DFT results

crystal	space group	system	theory	remark	result	measured
ordered Sc₀.₂₅Ga₀.₅Al₀.₂₅N	P3m1, trigonal	-	hybrid DFT (HSE06)	-	calculated smallest direct gap 3.550 eV	-
Hf₂Au	I4/mmm, tetragonal	in the unit cell of Hf₂Cu	DFT-PBEsol	-	mean distance to the nearest neighbour 2.844 Å; mean distance from the Au site to its 12 nearest neighbours 2.941 Å	-
Al3RhN	Pm-3m	-	DFT (LDA)	-	volume 11.8 Å³/atom	-
beta-In₂Se₃	-	-	r²SCAN+D3(BJ)	doubtful	density of states within about 0.2 eV of the Fermi level 0.053 states/eV per atom	-
ordered Ge₀.₅Si₀.₅C	P4̄m2, tetragonal	-	DFT-PBE	-	lattice constant a 3.177 Å; lattice constant c 4.486 Å; density 4.574 g/cm³; mean distance to the nearest neighbour 1.927 Å; shortest distance from Si to its first shell of neighbours 1.908 Å; longest distance from Si to its first shell of neighbours 1.908 Å	-
InGaO₃	Cm, monoclinic	+1.5% [010] uniaxial strain	DFT-PBEsol	-	longest distance from Ga to its first shell of neighbours 2.102 Å; mean transverse strain -0.399 %	-
MgAu6Zn	P4/mmm	-	PET-OMAD-S (machine-learned potential)	-	volume 16.5 Å³/atom	-
MgFeO₃	R3̄, rhombohedral	+3% (0001) biaxial strain	CHGNet 0.3.0 (machine-learned potential)	-	energy relative to the unstrained cell 10.58 meV/atom; mean in-plane stress, positive in tension 5.499 GPa	-
akimotoite (MgSiO₃)	R3̄, rhombohedral	-	rigid-ion Morse (force field)	-	volume 9.3 Å³/atom	volume 8.75 Å³/atom (diffraction)
KScTi₂O₆	Fm3̄m, cubic	-	DFT (LDA)	-	lowest optical phonon at the zone centre (negative if imaginary) -346.5 cm⁻¹	-
alpha-Fe₂O₃	R3̄c, rhombohedral	+1.5% (0001) biaxial strain	DFT (r2SCAN)	-	lattice constant a 5.117 Å; lattice constant c 13.53 Å; density 5.185 g/cm³; mean distance to the nearest neighbour 1.933 Å; shortest distance from O to its first shell of neighbours 1.933 Å; longest distance from O to its first shell of neighbours 1.933 Å	unstrained Fe2O3 (α (hematite), R-3c): density 5.26 g/cm³; unstrained Fe2O3 (α, corundum, R-3c): a = 5.035 Å (298 K)
CSiO₄	Imm2, orthorhombic	-	DFT (r2SCAN)	-	mean electron mass 0.66 m_e	-
Hf₆ZrTaN₈	Fmm2, orthorhombic	+1% (100) biaxial strain	DFT-PBEsol	-	volume 11.4 Å³/atom	-
SnCd₂SeTe₂	P3m1, trigonal	-	r²SCAN+rVV10	doubtful: it includes the strain energy of another functional's geometry	energy of formation -0.43 eV/atom	-
NbNiGe2Si2	C2	-	DFT-PBEsol	-	density 6.704 g/cm³; mean distance to the nearest neighbour 2.578 Å; lattice constant a 4.639 Å; lattice constant b 8.400 Å; lattice constant c 4.944 Å; β of the conventional cell 114.8 °	-
NbTiSiGe	Pmmm, orthorhombic	-	PET-OMAD-S (machine-learned potential)	-	energy of formation -0.45 eV/atom	-
beta-tin Ge	-	-	PET-OMat-S (machine-learned potential)	-	volume 19.3 Å³/atom	Ge (Fd-3m): volume 22.63 Å³/atom (diffraction)
SnHfSiO₆	P2, monoclinic	+2% [010] uniaxial strain	HSE06@PBE	-	calculated smallest direct gap 5.218 eV	-
Ba₂ZnN₂	I4/mmm, tetragonal	-	DFT (LDA)	doubtful: it includes the strain energy of another functional's geometry	energy of formation -0.68 eV/atom	-
t-HfO₂	-	+1.5% biaxial strain in (001), no Poisson relaxation	DFT-PBE	-	mean distance to the nearest neighbour 2.076 Å; shortest distance from O to its first shell of neighbours 2.076 Å; longest distance from O to its first shell of neighbours 2.076 Å	-
PtNiSi₂	Pmn2₁, orthorhombic	+0.5% [010] uniaxial strain	DFT-PBEsol	-	longest distance from Pt to its first shell of neighbours 2.808 Å; mean transverse strain -0.176 %	-
CoPdNi	P3m1, trigonal	-3% biaxial strain in (112̄0), no Poisson relaxation	DFT-PBE	-	mean distance to the nearest neighbour 2.447 Å; shortest distance from Ni to its first shell of neighbours 2.384 Å; longest distance from Ni to its first shell of neighbours 2.632 Å	-
PtPdCl₈	Imm2, orthorhombic	-	PET-MAD-S 1.6 (machine-learned potential)	-	lowest optical phonon at the zone centre (negative if imaginary) 34.97 cm⁻¹	-
Be₅Fe₂Al₄	C2/m, monoclinic	+1.2% (001) biaxial strain	DFT-PBEsol	-	density of states within about 0.4 eV of the Fermi level 0.377 states/eV per atom	-